At the r²SCAN+rVV10 level, half-Heusler lithium zinc arsenide (F-43m) shows a calculated band gap of 1.2 eV. In experiments on LiZnAs (F-43m), the band gap is 1.5 eV (direct).
At the r²SCAN level, rhombohedral Ag<sub>3</sub>YCl<sub>6</sub> (R-3) shows a calculated band gap of 3.1 eV.
According to DD-r²SCANH with spin-orbit coupling, monoclinic BiCl<sub>2</sub>F (P2<sub>1</sub>/m) has a calculated band gap of 4.0 eV.
At the HSE06 level, trigonal Mg<sub>3</sub>Ga<sub>4</sub>Se<sub>6</sub>S<sub>3</sub> (P-3m1) shows a calculated band gap of 1.5 eV.
According to HSE06, rhombohedral TlSbO<sub>3</sub> (R-3) has a calculated band gap of 3.5 eV.
According to r²SCAN, tetragonal K<sub>2</sub>TeI<sub>4</sub> (P4/mmm) has a calculated band gap of 1.0 eV.
At the HSE06 level, triclinic Be<sub>3</sub>PoBr<sub>4</sub> (P1) shows a calculated band gap of 4.1 eV.
At the DD-r²SCANH with spin-orbit coupling level, orthorhombic RbGaO<sub>2</sub> (Pna2<sub>1</sub>) shows a calculated band gap of 6.6 eV.
At the G0W0 with spin-orbit coupling level, ilmenite NaBiO3 (R-3) shows a calculated band gap of 3.1 eV. In experiments on NaBiO3 (R-3), the band gap is 2.6 eV.
According to r²SCAN+rVV10, tetragonal ordered Cd<sub>0.5</sub>Zn<sub>0.5</sub>SiAs<sub>2</sub> (I-4) has a calculated band gap of 1.4 eV.
According to r²SCAN+rVV10, ScZrTe4I (Pmm2) has a calculated band gap of 0.0 eV.
According to r²SCAN+rVV10, RbAg2CuTe2 (C2/m) has a calculated band gap of 0.6 eV.
According to HSE06, hexagonal Sr<sub>2</sub>CuZn<sub>2</sub>P<sub>3</sub> (P6<sub>3</sub>/mmc) has a calculated band gap of 0.8 eV.
At the r²SCAN+rVV10 level, hexagonal SeO<sub>2</sub> (selenium(IV) oxide) (P6<sub>3</sub>/m) shows a calculated band gap of 4.4 eV.
At the r²SCAN level, orthorhombic CaPdIn<sub>4</sub> (Pmma) shows a calculated band gap of 0.0 eV.
According to r²SCAN, orthorhombic perovskite erbium orthoaluminate (remark: 4f levels left out) has a calculated band gap of 6.7 eV.
According to HSE06, orthorhombic RbWSbO<sub>6</sub> (Ima2) has a calculated band gap of 4.4 eV.
At the r²SCAN level, trigonal Li<sub>3</sub>CuBr<sub>3</sub>Cl (P3m1) shows a calculated band gap of 2.1 eV.
At the HSE06 level, monoclinic Hg<sub>3</sub>ZrTe<sub>2</sub>Br<sub>6</sub> (P2<sub>1</sub>/c) shows a calculated band gap of 3.0 eV.
At the G0W0 with spin-orbit coupling level, orthorhombic LiLa<sub>2</sub>HO<sub>3</sub> (Immm) shows a calculated band gap of 3.9 eV.
According to HSE06, monoclinic FeGeSe<sub>2</sub> (Pc) has a calculated band gap of 0.8 eV.
At the HSE06 level, trigonal AgPd<sub>2</sub>S<sub>3</sub> (P-3m1) shows a calculated band gap of 0.5 eV.
According to HSE06, Li4AlH3O2 (R-3m) has a calculated band gap of 5.5 eV.
According to HSE06, rhombohedral Sr<sub>6</sub>Si<sub>2</sub>NH (R-3) has a calculated band gap of 1.0 eV.
At the r²SCAN level, cubic CaIn<sub>3</sub> (Pm-3m) shows a calculated band gap of 0.0 eV.
According to DD-r²SCANH with spin-orbit coupling, CaMgHf2N4 (R-3m) has a calculated band gap of 1.9 eV.
According to HSE06, La17Sc15O48 (P-1) has a calculated band gap of 5.7 eV.
According to HSE06, trigonal Li<sub>2</sub>MnN<sub>2</sub> (P-3m1) has a calculated band gap of 2.2 eV.
According to GW (G₀W₀@r²SCAN), orthorhombic LuHgSI (Pmmn) (start: r²SCAN) has a calculated band gap of 2.9 eV.
According to HSE06, rhombohedral RbNbMoO<sub>6</sub> (R3m) has a calculated band gap of 3.4 eV.
According to evGW0, monoclinic InNbO<sub>4</sub> (indium orthoniobate) (P2/c) has a calculated band gap of 5.3 eV.
According to r²SCAN, orthorhombic LiNiPt<sub>2</sub>Sn<sub>2</sub> (Cmmm) has a calculated band gap of 0.0 eV.